DFT results

Formula & Symmetry & Case & Method & Remark & Result & measured \\
\hline
monoclinic In2PbGeTe2 & Cm, monoclinic & +3% biaxial (001) strain at constant perpendicular cell length & rVV10 & - & energy difference ΔE with respect to the unstrained lattice 13.37 meV atom⁻¹; mean in-plane stress (negative in compression) 1.861 GPa & - \\
CaLaAg4 & Imm2 & - & HISS & - & computed energy gap 0.00 eV & - \\
rhombohedral InB4As2P3 & R3m, rhombohedral & - & MACE-MPA-0 (machine-learned potential) & doubtful: it relaxed to a cell whose proportions differ from the given one's by over 8% & mean atomic volume 14.8 Å³/atom & - \\
tetragonal barium diselenide & I4/mcm, tetragonal & at the lattice parameters of CaSe2 & HSE06 & - & computed smallest direct gap 2.363 eV & - \\
tetragonal InGa2Al3P6 & P-4m2, tetragonal & - & r2SCAN & - & lattice parameter along the a axis 3.912 Å; cell length c 16.62 Å; mass per unit volume 3.401 g/cm³; average distance from each atom to its closest neighbor 2.383 Å; minimum first-shell distance around Ga 2.378 Å; longest Ga–neighbour distance in the first coordination sphere 2.378 Å & - \\
rhombohedral ZnSb2Se & R3m, rhombohedral & - & B3LYP & - & computed energy gap 0.95 eV & - \\
monoclinic magnesium tin nitride & Cm, monoclinic & - & HSE06 & - & computed energy gap 1.68 eV & MgSnN2 (alloy, Fm-3m): band gap 2.3 eV \\
orthorhombic HfSnO4 & Cmmm, orthorhombic & -2.25% biaxial (100) strain at constant perpendicular cell length & HSE06+BSE & - & index of refraction n at a wavelength of 589 nm accounting for electron-hole attraction 2.053 & - \\